Simulation summary

formula	symmetry	case	theory	remark	result	measured
tetragonal Cu2 In1 O2 Sc1 Te2	No. 99	-	r2SCAN	-	lattice constant a 3.860 Å; lattice constant c 9.555 Å; density 6.697 g/cm³; mean distance to the nearest neighbour 2.369 Å; shortest distance from Te to its first shell of neighbours 2.602 Å; longest distance from Te to its first shell of neighbours 2.640 Å	-
Sc3Ru2Tl	P4/mmm	-	HSE06	-	volume 18.4 Å³/atom	-
IrRhP2S2	P21	-	PBEsol	-	bulk modulus 199 GPa	-
Cd2Zn3S2Se3	Imm2	+1% biaxial strain in the (001) plane	RS-DDH	-	computed band gap 2.11 eV	-
tetragonal Cs1 Na1 S2 Zn1	No. 119	-	r2SCAN	-	computed smallest direct gap 2.519 eV	-
ScIn2GaN4	R3m	-	PBEsol	-	density 7.302 g/cm³; mean distance to the nearest neighbour 2.233 Å; lattice constant a 3.193 Å; lattice constant c 30.93 Å; mean distance from the Ga site to its 6 nearest neighbours 2.182 Å	-
cubic Ag1 Au1 Mg1 Ti1	No. 216	-	TM	-	density of states within about 0.2 eV of the Fermi level 0.580 states/eV per atom; mean Fermi velocity 3.756 10⁵ m/s	-
cubic Al1 Pt1 Ta1	No. 216	-	r2SCAN	-	mean electron effective mass 0.18 m_e	-
ScGaAlN3	I4mm	-	TASK	doubtful	mean electron effective mass 0.34 m_e	-
tetragonal Ga1 Ni2 Ti3	No. 123	-	PBEsol	-	lowest optical phonon at the zone centre (negative if imaginary) 92.52 cm⁻¹	-
orthorhombic Bi1 Cu1 S4 Zr1	No. 74	at 0.5 GPa	HSE06	-	computed band gap 0.96 eV	-
monoclinic Cd1 S2 Sn1	No. 12	-2.4% biaxial strain in the (001) plane	r2SCAN	without LO-TO splitting	highest zone-center phonon frequency 256 cm-1	-
tetragonal Cr1 Mn3 Nb2	No. 123	-	PBEsol	-	density of states within about 0.4 eV of the Fermi level 1.157 states/eV per atom; highest zone-centre vibration of the computed cell 299.4 cm⁻¹	-
monoclinic Ag2 S5 Sr2 Th1	No. 12	-	rev-vdW-DF2	-	volume 23.9 Å³/atom	-
rhombohedral S3 Si2	No. 166	-	SCAN+rVV10	-	density of states within about 0.2 eV of the Fermi level 0.169 states/eV per atom	-
orthorhombic Ba6 Ca2 Sr1 Zn3	No. 35	+1.5% biaxial strain in the (001) plane	HSE06	-	density of states within about 0.4 eV of the Fermi level 1.019 states/eV per atom; mean in-plane stress, positive in tension 0.399 GPa	-
cubic In2 Rh1	No. 225	-	LAK	-	formation energy -0.39 eV/atom	-
monoclinic Li2 S5 Sr2 Th1	No. 12	-	PBEsol	doubtful	hole mass (harmonic mean over directions) 0.677 m_e	-
Rb2NaBeF6	Fm-3m	-	AM05	-	computed band gap 0.00 eV	-
rhombohedral Ba2 Ca1 O3 S3 Zn3	No. 146	-	MACE-MPA-0 (machine-learned potential)	-	volume 20.5 Å³/atom	-
SrYAgTe3	Cmcm	-	LDA	-	computed smallest direct gap 0.957 eV	-
tetragonal Ag1 Ba1 F1 Se1	No. 129	+3% uniaxial strain along [100]	LDA	-	energy relative to the unstrained cell 4.296 meV/atom; uniaxial stress, positive in tension 2.280 GPa	-
hexagonal C2 Hf1 Si1	No. 186	at 2.5 GPa	PBEsol	-	volume 12.9 Å³/atom	-
tetragonal Au3 Ba1 Ge1	No. 107	-	HSE06	-	computed band gap 0.00 eV	-
hexagonal Bi1 F1 Te1	No. 186	+2% biaxial strain in the (0001) plane, other dimensions held	PBEsol	-	energy relative to the unstrained cell 6.280 meV/atom; mean in-plane stress, positive in tension 1.804 GPa	-
rhombohedral As2 Cs3 Cu3	No. 166	-	PBEsol+D3	-	hole mass (harmonic mean over directions) 0.913 m_e	-
Ta2NbAsP2	Amm2	-	PET-OMAD-S (machine-learned potential)	-	volume 16.0 Å³/atom	-
rhombohedral C1 S1 Y2	No. 160	-2.25% biaxial strain in the (11-20) plane, other dimensions held	PBEsol	doubtful: the gap is so narrow that the bands may be crossed or inverted	computed band gap 0.11 eV	-
orthorhombic Cs2 Pd1 S2	No. 71	-	SCAN	-	formation energy -1.08 eV/atom	-
MnP-type WP	Pnma	+1.5% biaxial strain in the (001) plane	vdW-DF3-opt2	-	computed band gap 0.00 eV	unstrained WP (Pnma): band gap = 0 eV (a metal, no gap)
tetragonal Mg4 Rb1 Sb3	No. 123	-	r²SCAN+D4	-	mean electron effective mass 0.37 m_e	-
trigonal Al1 Ga1 N1 P1	No. 156	-	PBEsol	-	formation energy -0.52 eV/atom	-